| Compound | Space group | System | Functional | Theoretical band gap Eg [eV] | experimental value |
|---|---|---|---|---|---|
| cubic Fe3Ge | Pm-3m | -0.8% biaxial strain in the (001) plane | HSE06 | 0.00 | - |
| zircon-type LuVO4 | I4_1/amd | - | HSE03 | 4.20 | band gap = 3.87 eV (luminescence excitation spectra) |
| SrCaSc2P2O2 | Pm | - | HSE06 | 2.37 | - |
| orthorhombic BaYAgSTeSe | Cmc2_1 | - | RS-DDH | 1.79 | - |
| cubic CrCu3 | Pm-3m | - | WC | 0.00 | - |
| tetragonal Rb2NaZrOF5 | I4mm | - | HSE06 | 6.87 | - |
| orthorhombic GaAl3Sb4 | Amm2 | - | HSE06 | 1.17 | - |
| tetragonal Ca2TeF2 | I4/mmm | - | HSE06 | 2.30 | - |
| tetragonal LaMnFeSi2 | I-4m2 | - | PBEsol | 0.00 | - |
| tetragonal CaCdGe | P4/nmm | on the lattice of CaMgGe | HSE06 | 0.00 | - |
| monoclinic BeMg3Te4 | Cm | -0.5% uniaxial strain along [010] | HSE06 | 3.10 | - |
| SrLiIn4Pd2 | Immm | - | SG4 | 0.00 | - |
| orthorhombic Ti2VSi3 | Amm2 | - | r2SCAN | 0.00 | - |
| RbK2InCl4 | P2/m | - | LDA | 3.28 | - |
| tetragonal AlGaN2 | P-4m2 | 4 + 4 superlattice | DD-r2SCANH | 4.35 | - |
| monoclinic Al2SiGeP2 | Cm | - | HSE06 | 1.42 | - |
| hexagonal AgF3 | P6_322 | - | HSE06 | 0.00 | - |
| rhombohedral RbVF6 | R-3m | - | HSE06 | 5.12 | - |
| TaMo5Ir2 | P-4m2 | - | r2SCAN | 0.00 | - |
| α-Ga2O3 | - | - | HSE06 | 4.64 | band gap = 5.1 eV (α, corundum) |
| tetragonal Cs2SiCl5I | I4mm | - | AM05 | 2.14 | - |
| orthorhombic Ba2Ni3S5 | Cmmm | - | HSE06 | 0.00 | - |
| BaTa2As2O11 | R-3m | -1.2% biaxial strain in the (11-20) plane | evGW@r2SCAN | 5.67 | - |
| HfZrTiSe6 | P312 | - | HSE06+D3(BJ) | 0.37 | - |